Computed values

According to DFT-PBEsol, Fe₅Co₄Ni [R-3m] (+2.25% (0001) biaxial strain, out-of-plane dimension fixed) has a net moment of 2.14 μB per atom. Experiment gives unstrained Fe5Co4Ni (alloy, Im-3m) a saturation moment per atom of 2.126 μB (300 K, VSM saturation at room temperature).
At the DFT-PBE level, B27 FeB (+2.4% (100) biaxial strain, out-of-plane dimension fixed) shows a net moment of 0.60 μB per atom. In experiments on unstrained FeB (FeB type, Pnma), the saturation moment per atom is 0.56 μB (bulk magnetic measurements).
According to r²SCAN+rVV10, CsCl-type CoAl (at the lattice parameters of CoFe) has a net moment of 0.05 μB per atom.
According to hybrid DFT (HSE06), HfVN2F2 [Pm] has a net moment of 0.17 μB per atom.
According to HSE03, Na2VAlO4 [C2/m] (spins alternating (010) planes) has a net moment of 0.00 μB per atom.
According to DFT-PBE, a 2D slab of Mn₂P₂S₃Te₃ (ε_biax = +1% in plane) has a net moment of 0.86 μB per atom.
According to DFT-PBEsol, CdCuSn₂O₆ [R3] has a net moment of 0.10 μB per atom.
According to PW91, Fe₂PtPd [Pmmm] has a net moment of 1.66 μB per atom.
At the MS2 level, Mn3Ge [Pm-3m] shows a net moment of 1.51 μB per atom. In experiments on Mn3Ge (D0_22, I4/mmm), the saturation moment per atom is 0.23 μB (298 K, composition Mn3.4Ge).
At the DFT-PBE level, A-type Pr₂O₃ [P-3m1] (-4.5% uniaxial deformation along [1-100], cell otherwise fixed) shows a net moment of 0.80 μB per atom.
At the DFT (LDA) level, Ti₃Co₃Ge₂Si [P-62m] (under biaxial strain of +0.5% in the (0001) plane) shows a net moment of 0.08 μB per atom.
According to HSE03, CdMnTe₂ [P3m1] (remark: not the ground state) has a net moment of 1.25 μB per atom.